When a (10-11) slab of KSnF3 (potassium trifluorostannate(II)) (R-3, No. 148) (16.0 Å thick) is calculated with HSE06, the mean nearest-neighbour distance is 2.184 angstrom, the z_max − z_min of the slab's atomic positions is 15.70 angstrom and the minimum interatomic distance is 2.033 angstrom.
When the point defect Au_Hg in Cu2HgGeSe2Te2 (C2, No. 5) (sublattice concentration 1/4) is calculated with SOGGA, the density of electronic states g(E) within roughly 0.4 eV on either side of the Fermi level is 0.278 states/eV per atom.
We ran HSE06 on a (11-20) slab of LaNbSi3 (P63/mmc, No. 194) (12.4 Å thick) and found that its work function is 4.33 eV.
We ran SOGGA on Ta5VNi2 (P-4m2, No. 115) and found that its calculated energy band gap is 0.00 eV.
We ran v2-sregTM on the point defect Ag_Ir in Ta2NbIr (P42/mmc, No. 131) (sublattice concentration 1/8) and found that its density of electronic states g(E) within roughly 0.4 eV on either side of the Fermi level is 0.712 states/eV per atom.
We ran r²SCAN on Rh2Co5RuNi4 (Cm, No. 8) and found that its cell volume per atom is 11.6 Å3/atom.
When the point defect Y_Ba in Rb2BaO2 (C2/m, No. 12) (sublattice concentration 1/7) is calculated with PBEsol (remark: doubtful), the net magnetic moment of the simulation cell (spin only) is 0.000 μB and the largest atomic spin magnetic moment is 0.000 μB.
We ran HISS on the (110) surface of MgZrN2 (I41/amd) (4.7 Å film) (remark: doubtful: it includes the strain energy of another functional's geometry) and found that its specific surface energy is 3.31 J m-2.
When a (001) film of Sc6Ag5Sn (about 7 Å thick ({110} on the underlying cubic axes), with Cd for the outermost Ag) is calculated with HSEsol, the density of electronic states g(E) within roughly 0.2 eV on either side of the Fermi level is 0.763 states/eV per atom.
When the (11-20) surface of InAl3P3Sb (R3m) (10.1 Å film) is calculated with optPBE-vdW, the calculated energy band gap is 0.68 eV.
We ran HSE06 on the neutral point defect V_O (next to 1 Al and 3 Ga) in CuGa4AlO8 (F-43m, No. 216) (periodic cell with 28 atoms) and found that its density of electronic states g(E) within roughly 0.4 eV on either side of the Fermi level is 0.002 states/eV per atom.
We ran r²SCAN on the point defect Au_Ag (site 4 of 5) in Ag5Al7 (Pm, No. 6) (sublattice concentration 1/10) and found that its substitution energy E_sub is -0.67 eV.
When Co3Ni2Si5 (P4/mmm, No. 123) is calculated with HSE06 (remark: doubtful: it includes the strain energy of another functional's geometry), the ΔH_f is -0.20 eV per atom.
We ran r2SCAN+D3(BJ) on the point defect Al_B (site 1 of 2) in BS2 (boron disulfide) (P21/c, No. 14) (sublattice concentration 1/16) and found that its cell parameter a is 6.853 angstrom, its b-axis lattice constant is 10.61 angstrom, its unit-cell parameter c is 7.592 angstrom, its average distance from the impurity site to the 3 nearest atoms is 2.195 angstrom and its volumetric strain based on volume per atom is 1.063 %.
We ran r²SCAN on Hf substituting for Y in Ba3YSb3 (C2/c) (1 in 4) and found that its cell parameter a is 10.69 angstrom, its b-axis lattice constant is 13.59 angstrom, its unit-cell parameter c is 8.571 angstrom, its average distance from the impurity site to the 5 nearest atoms is 2.969 angstrom and its volumetric strain based on volume per atom is -1.602 %.
When the (101) surface of CaFe2Si2 (I4/mmm) (10.8 Å film) is calculated with HSE12s (remark: doubtful), the work function is 4.61 eV.
We ran r²SCAN on Sn2GeC (C2/m) (remark: doubtful: the cell and its end members may not have kept one structure) and found that its enthalpy of mixing ΔH_mix from the C2/m end members SnGe and SnC is 135.5 meV atom⁻¹.
When the point defect C_B in BaIr2B2 (I4/mmm, No. 139) (sublattice concentration 1/10) is calculated with r²SCAN, the cell parameter a is 3.923 angstrom, the unit-cell parameter c is 11.46 angstrom, the average distance from the impurity site to the 4 nearest atoms is 2.116 angstrom and the volumetric strain based on volume per atom is -0.902 %.
We ran r²SCAN on FeGa3 (iron trigallide) (P42/mnm, No. 136) and found that its cell parameter a is 6.185 angstrom and its unit-cell parameter c is 6.496 angstrom. In experiments on it, a = 6.262, c = 6.556 Å.
We ran r²SCAN on the neutral point defect V_Ir (next to 6 Ir, 4 Sc and 4 Ti) in Sc3TiIr4 (P4/mmm, No. 123) (periodic cell with 32 atoms) and found that its density of electronic states g(E) within roughly 0.4 eV on either side of the Fermi level is 0.454 states/eV per atom.
When In2S3 (indium(III) sulfide) (R-3c, No. 167) is calculated with HSE12s, the calculated energy band gap is 1.56 eV. Experimentally, In2S3 (beta, tetragonal, I41/amd) has a band gap of 2.0 eV (single crystal, optical absorption).
We ran BEEF-vdW on Pt substituting for Cd in Ag2CdSiS4 (Pmn21) (1 in 4) (remark: doubtful: it includes the strain energy of another functional's geometry) and found that its substitution energy E_sub is 2.34 eV.
We ran r2SCAN+rVV10 on the point defect Ti_V in Mg2VRh5B2 (P4/mbm, No. 127) (sublattice concentration 1/4) (remark: doubtful) and found that its net magnetic moment of the simulation cell (spin only) is 1.257 μB.
We ran HSE06 on LaIr2Zn2B (P4/mmm) and found that its density of electronic states g(E) within roughly 0.4 eV on either side of the Fermi level is 0.229 states/eV per atom.
We ran PET-OMat-S (machine-learned potential) on the point defect Pb_Al in Al2B5N7 (C2, No. 5) (sublattice concentration 1/6) and found that its substitution energy E_sub is 8.30 eV.
We ran r²SCAN on the (001) surface of Hf2TiC2 (C2/m) (11.7 Å film) and found that its density of electronic states g(E) within roughly 0.2 eV on either side of the Fermi level is 0.422 states/eV per atom.
When Cd4HgSe2Te3 (R3m) is calculated with HSE06, the ΔH_f is -0.58 eV per atom.
We ran r²SCAN on Sr2CuFeO3S (P4/nmm, No. 129) (remark: doubtful: a reported test of magnetic order or of stability may not show what is said of it) and found that its total magnetic moment per atom is 0.60 Bohr magnetons per atom.
When the point defect Al_Si (5-fold site) in Y2NbIr4Si3 (P-4m2, No. 115) (sublattice concentration 1/12) is calculated with PBEsol, the substitution energy E_sub is 0.83 eV.
We ran HSE06 on In2PbF4 (I4/mmm) and found that its calculated energy band gap is 1.21 eV.
When Si substituting for Al (3-fold site) in La3Al2I2 (P-1) (1 in 8) is calculated with AM05 (remark: doubtful: it includes the strain energy of another functional's geometry), the substitution energy E_sub is -0.90 eV.
We ran HISS on the point defect Ge_Al in ReO3-type aluminium fluoride (sublattice concentration 1/16) and found that its calculated largest gap near E_F is 5.811 eV, its calculated HOMO-LUMO gap is 2.689 eV, its net magnetic moment of the simulation cell (spin only) is 1 μB and its largest atomic spin magnetic moment is 0.367 μB. Experimentally, undoped AlF3 (R-3c) has a band gap of 11.0 eV (approximate value).